Calculated properties

Task: estimate the optPBE-vdW result for CdMgSeTe (space group I212121).
Answer: hole effective mass mh* harmonically averaged over directions 0.324 m_0

Q: What does r²SCAN give for AgLi2NaI4 (space group I-42m) (-4.5% axial strain in the [110] direction)?
A: The total (electronic + ionic) dielectric constant is 5.0.

Task: estimate the MACE-MPA-0 (machine-learned potential) result for PtMo3Ta4 (space group Pmmm).
Answer: bulk modulus K 260 GPa

Task: estimate the GGA-PBEsol result for RbNaS (space group P42/mmc).
Answer: average volume per atom 31.6 Å³/atom
In experiments on RbNaS (P4/nmm), the volume is 27.78 Å³/atom (diffraction).

Q: What does GGA-PBEsol give for HfZnMgO4 (space group Imma)?
A: The bulk modulus K is 150 GPa.

Q: What does PBEsol+D3(BJ) give for AlInO3 (space group R3m)?
A: The c33 is 332.9 GPa, the c44 is 104.4 GPa, the Poisson's ratio (Voigt–Reuss–Hill average) is 0.305, the longitudinal sound speed in the polycrystalline material is 7.328 km/s, the aggregate shear-wave velocity VS is 3.884 km/s and the ΘD (elastic) is 582.6 K.

Q: What does OFR2 give for Mg2NiRh (space group P4/mmm)?
A: The density of states N(E) averaged over approximately EF ± 0.4 eV is 0.486 states/eV per atom.

Q: What does GGA-PBEsol give for InScY2O (space group P4/mmm)?
A: The formation enthalpy is -1.54 eV/atom.